{"formula": "Mo3Se5S", "case": "sheet", "xc": "PET-MAD-S 1.6 (machine-learned potential)", "remark": "doubtful: the cell and its end members may not have kept one structure", "enthalpy of mixing from the two-dimensional end members MoSe2 and MoS2 of the same structure type [meV atom⁻¹]": -1.065}
{"formula": "IrPtSi2", "sg": "Cm", "xc": "DFT (PBEsol)", "a [angstrom]": 10.85, "lattice constant b [angstrom]": 7.086, "unit cell dimension c [angstrom]": 8.091}
{"formula": "(11-20) rhombohedral NaBiS2 surface", "sg": "R-3m", "case": "8.0 Å thick film", "xc": "PBE+D3(BJ)", "ionisation energy [eV]": 4.75}
{"formula": "tetragonal In2GaAlN4", "sg": "I-42m", "xc": "DFT (PBE)", "a [angstrom]": 4.732, "unit cell dimension c [angstrom]": 9.592}
{"formula": "rhombohedral BiSbTeSe2", "sg": "R3m", "xc": "PBE0+D3(BJ)-ATM", "remark": "doubtful: it includes the strain energy of another functional's geometry", "BiSbTe3–BiSbSe3 mixing energy (R3m endmembers as reference) [meV atom⁻¹]": -22.45}
{"formula": "1T-PtSe2", "sg": "P-3m1", "case": "sheet, 3 layers", "xc": "PBE+D3(BJ)", "cleavage energy Ecl [J/m^2]": 0.72}
{"formula": "BiSb3SeTe5", "sg": "Cm", "case": "(010) surface, 4.3 Å film", "xc": "DFT (PBE)", "surface energy γ [J/m^2]": 0.15}
{"formula": "(0001) rhombohedral Pt2Bi3Sb surface", "sg": "R-3", "case": "4.0 Å thick film", "xc": "DFT (PBEsol)", "remark": "doubtful", "electronic density of states near the Fermi level (within about 0.2 eV) [states/eV per atom]": 0.357}
{"formula": "Ga4AsN3", "sg": "P-43m", "case": "neutral N vacancy, 32-atom cell, from the pure elements", "xc": "DFT (PBEsol)", "formation energy E_f [eV]": 0.46}
{"formula": "(11-20) hexagonal RhCo surface", "sg": "P-6m2", "case": "9.2 Å thick film", "xc": "PET-OMat-S (machine-learned potential)", "surface energy γ [J/m^2]": 2.36}
{"formula": "orthorhombic BaSrHf2O6", "sg": "Cmmm", "xc": "DFT (PBE)", "density ρ [g/cm^3]": 7.813, "mean nearest-neighbor separation [angstrom]": 2.228, "a [angstrom]": 8.288, "lattice constant b [angstrom]": 8.326, "unit cell dimension c [angstrom]": 4.176, "average nearest-neighbor distance around Hf (CN = 5) [angstrom]": 2.087}
{"formula": "rhombohedral ordered InSe0.5S0.5", "sg": "R3m", "case": "2D form, layer count 2", "xc": "PBE+D3(BJ)", "theoretical energy gap [eV]": 1.20}
{"formula": "(100) tetragonal KAgTe surface", "sg": "P4/nmm", "case": "11.8 Å thick film", "xc": "PET-OMAD-S (machine-learned potential)", "surface energy γ [J/m^2]": 0.30}
{"formula": "hexagonal ordered Ge1.5Si1.5N4", "sg": "P-6", "case": "Ga incorporated on the Si sublattice, sublattice concentration 1/6", "xc": "DFT-LDA", "a [angstrom]": 7.845, "unit cell dimension c [angstrom]": 2.994, "average nearest-neighbor distance at the 4-coordinate dopant site [angstrom]": 1.868, "change in cell volume per atom [%]": 2.235}
{"formula": "B1 HfC", "case": "Sc incorporated on the Hf sublattice, sublattice concentration 1/16", "xc": "DFT (PBEsol)", "a [angstrom]": 4.618, "average nearest-neighbor distance at the 6-coordinate dopant site [angstrom]": 2.324, "change in cell volume per atom [%]": -0.049}
{"formula": "orthorhombic CuBiSCl2", "sg": "Cmcm", "case": "neutral Bi self-interstitial, 30-site supercell", "xc": "r2SCAN+rVV10", "theoretical maximum bandgap in the neighbourhood of the Fermi energy [eV]": 0.662, "theoretical E_gap (HOMO-LUMO) [eV]": 0.000, "experimental value": "undoped CuBiSCl2 (Cmcm): band gap = 1.44 eV (polycrystal, optical transmission)"}